Calculated properties

Task: estimate the SevenNet-l3i5 (machine-learned potential) result for orthorhombic ordered Al₀.₇₅In₀.₂₅P₀.₂₅As₀.₇₅ in Amm2.
Answer: bulk modulus B0 64 GPa

Q: What does PBE give for neutral V_{As} (next to 1 Al and 3 Ga) in trigonal AlAs₃Ga₂ in P3m1 (24-atom cell, from the pure elements)?
A: The ΔEf is 2.98 eV.

Task: estimate the HSE06@PBE result for the (001) face of cubic SrTe₂ in Pa3̄ (11.9 Å film).
Answer: IP 5.41 eV

Task: estimate the PBEsol result for neutral V_{Ta} in rhombohedral N₃Nb₂Ta in R32 (under -1% of biaxial strain in the (0001) plane, 24-atom cell, from the pure elements).
Answer: ΔEf 3.84 eV

Task: estimate the PBE result for the (010) face of monoclinic Ga₃Sn in Cm (10.5 Å film).
Answer: E_vac − EF 4.00 eV

Task: estimate the r2SCAN result for the (001) face of orthorhombic ordered Hf₀.₅Zr₀.₅N in Pmmn (5.5 Å film).
Answer: electronic DOS in a window of about ±0.2 eV centered on the Fermi energy 0.321 states/eV per atom

Task: estimate the PBE result for rock-salt SSr in Fm3̄m.
Answer: volume per atom 27.9 Å³ per atom
In the lab, SSr (Fm-3m) shows a volume of 27.27 Å³/atom (diffraction).

Q: What does r2SCAN give for the (111) face of antifluorite K₂S (4.2 Å film)?
A: The mean nearest-neighbour distance is 3.208 Å, the film thickness measured between the outermost atomic centers is 2.138 Å and the minimum nearest-neighbour distance is 3.208 Å.

Task: estimate the rVV10 result for a sheet of monoclinic MoPtS₃Se in Pm (2 layers).
Answer: mean nearest-neighbour distance 2.426 Å, thickness d from the bottommost to the topmost atom 10.16 Å and average spacing between adjacent layers 6.327 Å

Q: What does HSE06 give for Sn_{Mn} (site 1 of 2) in alpha-Mn₃O₄ (1 in 12)?
A: The total spin moment ms of the cell is 17 μ_B and the largest local magnetic moment (spin contribution) is 4.426 μ_B.

Task: estimate the MS2 result for Sc2TaNbO8 in C222 (remark: doubtful).
Answer: directional harmonic mean hole mass ⟨1/mh*⟩⁻¹ 1.904 m0

Q: What does PBE give for beta-brass (CuZn)?
A: The electronic DOS in a window of about ±0.2 eV centered on the Fermi energy is 0.240 states/eV per atom and the average band velocity magnitude at EF is 13.70 10⁵ m/s.